First-principles data

Compound; Symmetry; Case; experiment; Method; V/N [Å^3/atom]
AsAl₂BN₄; Cm; pressure: 6 GPa; -; PET-MAD-S 1.6+D3(BJ) (machine-learned potential); 9.1
InScN2; P3m1; +1% uniaxial strain along [1-100]; -; DFT-PBEsol; 14.8
SnGaScMgN₄; Pm; ε_biax = +3.6% in the (100) plane; -; PW91; 14.4
galena (PbS); Fm-3m; -; volume 26.06 Å³/atom (250 K, diffraction); optB88-vdW; 27.5
Ge₃Sn; P-4m2; -; -; MACE-MPA-0 (machine-learned potential); 26.1
halite (sodium chloride); -; pressure: 4 GPa; NaCl (Fm-3m) at ambient pressure: volume 22.19 Å³/atom (diffraction); DFT-PBE; 20.2
HfZr₃O₈; Pmm2; +2% [001] uniaxial strain; -; DFT-PBEsol; 11.2
Al₂GaP₂As; Imm2; -; -; GFN1-xTB (tight binding); 21.9
V₃TiO₈; Cm; ε_biax = -1.2% in the (001) plane; -; DFT-PBEsol; 11.1
Ruddlesden-Popper strontium orthotitanate; -; ε_biax = -1.5% in the (100) plane; unstrained Sr2TiO4 (I4/mmm): volume 13.58 Å³/atom (diffraction); rigid-ion Morse (force field); 13.6
tungsten; Fm-3m; -; W (Im-3m): volume 15.85 Å³/atom (diffraction); DFT (r2SCAN); 16.0
Nb2VN3; P-6m2; +2.4% biaxial strain in the (0001) plane; -; DFT-PBEsol; 10.3